Computed values

formula & symmetry & case & theory & remark & result & observed \\
\hline
rhombohedral Bi2Te3 & R-3m & - & r2SCAN+D3(BJ) & doubtful & κ$_L$,c(300 K) 0.609 W m-1 K-1 & thermal conductivity = 0.7 W/(m K) (rhombohedral, along c, approximate value) \\
AlHg$_3$La & I4mm, no. 107 & -1% (001) biaxial strain & DFT (LDA) & - & N(E) within ~0.2 eV of E$_F$ 0.398 states/eV per atom; elastic strain energy 1.264 meV/atom; average in-plane stress (tensile positive) -0.912 GPa & - \\
PNO$_2$Br$_6$ & C2/m, no. 12 & - & rVV10 & - & formation energy -0.26 eV per atom & - \\
ordered Sn$_{0.5}$Ge$_{0.25}$Si$_{0.25}$ & P$\bar{4}$m2, no. 115 & pressure: 8 GPa & SOGGA & - & V/N 24.7 Å³/atom & - \\
SrMg2Bi2 & I4/mmm & -1% biaxial strain in the (001) plane & GW (G0W0 from r2SCAN) & - & calculated smallest valence-to-conduction band gap at the same k-point 0.872 eV & - \\
Ba3BeN2O & P4/mmm & - & mTASK & - & direction-averaged hole mass m$_h$ (harmonic mean) 0.885 m₀ & - \\
SnBrI$_3$ & P2$_1$, no. 4 & pressure: 2 GPa & HSE06+D3(BJ) & doubtful; without LO-TO splitting & highest Γ-point phonon frequency 270 1/cm & - \\
CoRhRu$_2$ & P2/m, no. 10 & fixed Ru$_2$RhPt cell & optB86b-vdW & - & magnetic moment 0.23 Bohr magnetons per atom & - \\
SnGaAl$_3$Sb$_2$Te & Cm, no. 8 & - & DFT-HSE06 & - & formation energy -0.23 eV per atom & - \\
BiCuMgK$_3$O$_6$ & C2, no. 5 & - & r2SCAN+rVV10 & doubtful: it includes the strain energy of another functional's geometry & formation energy -1.59 eV per atom & - \\
ZrTe2S & P21/m & - & r2SCAN+D3(BJ) & - & V/N 26.7 Å³/atom & - \\
ZnGe$_3$O$_4$ & Pmm2, no. 25 & - & DFT (LDA) & doubtful: it includes the strain energy of another functional's geometry & formation energy -1.32 eV per atom & - \\
ordered Cd$_{0.8}$Zn$_{0.2}$Se & R$\bar{3}$m, no. 166 & - & MACE-MPA-0 (machine-learned potential) & without LO-TO splitting & highest Γ-point phonon frequency 153 1/cm & - \\
Sr$_2$Nb$_2$O$_7$ (strontium pyroniobate) & C2/m, no. 12 & - & PET-OMAD-S (machine-learned potential) & without LO-TO splitting & highest Γ-point phonon frequency 842 1/cm & Sr2Nb2O7 (Cmc21): highest zone-centre phonon = 864.9 cm⁻¹ (300 K, Raman scattering) \\
TiWS$_2$Se$_2$ & P$\bar{6}$m2, no. 187 & fixed WNbS$_2$Se$_2$ cell & HSE06+D3(BJ) & - & lowest ω$_{opt}$(Γ) (< 0 if imaginary) 29.93 1/cm & - \\
wurtzite zinc sulfide & P6$_3$mc, no. 186 & under uniaxial strain of -4.5% in the [1$\bar{1}$00] direction, other dimensions fixed & mBJ & - & calculated VBM–CBM gap 3.79 eV & unstrained ZnS (2H, P63mc): band gap = 3.91 eV (2 K, gap at Gamma) \\
BaCaSb & P4/nmm & - & DFT-PBEsol & doubtful: the average over energy may be far from the value at the Fermi level itself, and can even change the other way & N(E) within ~0.4 eV of E$_F$ 1.160 states/eV per atom & - \\
CuRh$_5$ & P4/mmm, no. 123 & pressure: 16 GPa & DFT-HSE06 & - & N(E) within ~0.2 eV of E$_F$ 0.842 states/eV per atom & - \\
GaCuNi$_2$ & P4/mmm, no. 123 & shear strain of +6.75% between the [110] and [001] directions & DFT-PBEsol & doubtful & average band velocity magnitude at E$_F$ 3.801 10⁵ m/s & - \\
ordered In$_{0.25}$Al$_{0.75}$N & P3m1, no. 156 & pressure: 16 GPa & DFT-PBEsol & - & V/N 10.8 Å³/atom & - \\
BiTi$_2$As$_3$ & Fmm2, no. 42 & - & DFT-r2SCAN & - & V/N 18.8 Å³/atom & - \\
Cu2MoBr6 & R-3 & +2.4% biaxial strain in the (0001) plane, other dimensions held & DFT (LDA) & - & magnetic moment 0.22 Bohr magnetons per atom & - \\
ScRhAu2 & P4/mmm & -1.5% uniaxial strain along [110] & DFT-PBEsol & - & lowest ω$_{opt}$(Γ) (< 0 if imaginary) 98.11 1/cm & - \\
AsAt$_3$ & R$\bar{3}$, no. 148 & - & PET-MAD-S 1.6+D3(BJ) (machine-learned potential) & - & V/N 42.4 Å³/atom & - \\
ZrYF$_6$ & Fm$\bar{3}$m, no. 225 & - & DFT-PBEsol & - & formation energy -3.67 eV per atom & - \\
Mg2C & Fm-3m & +1.5% biaxial strain in the (110) plane & DFT-r2SCAN & - & V/N 13.6 Å³/atom & - \\
antiperovskite AlTi$_3$C & - & - & DFT-PBEsol & - & V/N 14.2 Å³/atom & - \\
A7 antimony & - & +1% (11$\bar{2}$0) biaxial strain & DFT (LDA) & - & elastic strain energy 1.496 meV/atom; average in-plane stress (tensile positive) 0.805 GPa & - \\
In2SeCl4 & I4/mmm & - & DFT (LDA) & - & formation energy -0.67 eV per atom & - \\
ordered Ga$_{0.25}$Al$_{0.75}$N & Amm2, no. 38 & +1% axial strain in the [100] direction & GW (G0W0 from HSE06) & - & calculated smallest valence-to-conduction band gap at the same k-point 4.968 eV & Ga0.25Al0.75N (alloy, P63mc): band gap = 5.2 eV (film, doped, 295 K, photoluminescence) \\
CsICl2 & R-3m & - & DFT (LDA) & - & mixing energy relative to CsCl$_3$ and CsI$_3$ in the R$\bar{3}$m structure -141.4 meV/atom & - \\
MgLi2SnTe4 & I-4 & - & PET-OMAD-S (machine-learned potential) & - & V/N 32.1 Å³/atom & - \\